Computed values

Mg6GeO8 in #225
functional: LDA+U
calculated direct band gap: 4.508 eV

alpha-quartz silicon dioxide, at 12 GPa
functional: DD-RSH-CAM
calculated direct band gap: 11.48 eV
measured: SiO2 (P42/mnm) at ambient pressure: optical gap 8.75 eV (single crystal, 290 K, optical absorption threshold)

ZnAlNO in #29
functional: hybrid DFT (HSE06)
calculated direct band gap: 3.685 eV

Be2Cd2STe3 in P-4m2
functional: DFT (PBEsol)
calculated direct band gap: 0.869 eV

Sr3Sc2Cu2O5S2 in #139, on the lattice of Sr3Sc2Cu2O5Se2
functional: hybrid DFT (HSE06)
calculated direct band gap: 2.723 eV
measured: Sr3Sc2Cu2O5S2 (I4/mmm): band gap 3.14 eV (undoped)

GaIn3As3Sb in #8
functional: TPSSh
calculated direct band gap: 0.294 eV

rock-salt NaBr in Fm-3m, +1.12% shear strain between [110] and [001]
functional: r2SCAN+D3(BJ)-ATM
calculated direct band gap: 5.036 eV
measured: unstrained NaBr (rock-salt, Fm-3m): band gap 7.5 eV (approximate)

KBaHgAs in #216
functional: hybrid DFT (HSE06)
calculated direct band gap: 1.560 eV

Bi4O7 in P-1, +3% biaxial strain in the (100) plane
functional: DD-r2SCANH
calculated direct band gap: 2.866 eV
measured: unstrained Bi4O7 (P-1): band gap 1.89 eV (optical gap quoted from earlier work)

CsTiO6Cl in #149, +2.4% biaxial strain in the (0001) plane, other dimensions held
functional: B1WC
calculated direct band gap: 2.719 eV

α-gallium(III) nitride, +1.2% uniaxial strain along [11-20]
functional: GW (G0W0@PBEsol)
remark: doubtful: the result may have an error that comes from the set-up or the analysis
calculated direct band gap: 2.977 eV
measured: unstrained GaN (hexagonal, P63mc): band gap 3.5 eV (0 K)

barium zinc oxysulfide (BaZnOS) in #186
functional: PBEsol+D3(BJ)
calculated direct band gap: 2.467 eV